Calculated properties

Ge2Mn3Pd3Si (#189); r²SCAN; volume: 15.0 Å³/atom
ZnCl2 (R-3m); rev-vdW-DF2; volume: 21.2 Å³/atom; vs experimental value: ZnCl2 (P21/c): volume = 25.33 Å³/atom (diffraction)
Nb3Cr3Ga2 (R32); PBEsol; volume: 14.3 Å³/atom
intermetallic Hf3Zr (#187); PBE; volume: 22.7 Å³/atom
Al2SeTe (#160); PET-MAD-S 1.6+D3(BJ) (machine-learned potential); volume: 28.1 Å³/atom
chalcopyrite P2SnZn (#122); PBEsol; volume: 22.3 Å³/atom
CdMgSSe (#160); PBEsol; volume: 25.3 Å³/atom
smithsonite (ZnCO3) (R-3c); PBE; volume: 9.8 Å³/atom; vs experimental value: volume = 9.39 Å³/atom (diffraction)